Calculated properties

crystal  space group  system  functional  volume per atom [Å³ per atom]  experiment
Ga3AlAsP2Sb  Aem2  -  GFN1-xTB (tight binding)  23.7  -
CoNi2B3  Amm2, no. 38  +2% isotropic strain within the (001) plane  GGA-PBE  8.2  -
KO  P-62m  -  LAK  17.9  KO (Cmce): volume = 19.10 Å³/atom (diffraction)
ordered In0.75Ga0.25P0.25As0.75  Pmm2, no. 25  -  DFT-LDA  25.5  -
gamma-CuI  F-43m  -  GGA-PBEsol  26.2  volume = 29.08 Å³/atom (diffraction)
Si5Ge7  Cm, no. 8  at 3 GPa  DFT-LDA  20.1  -
ordered Zr0.5Ti0.5O2  I-4m2, no. 119  -  CHGNet 0.3.0 (machine-learned potential)  13.3  -
In3Ga2AlP6  P3m1, no. 156  -  GGA-PBE  23.6  -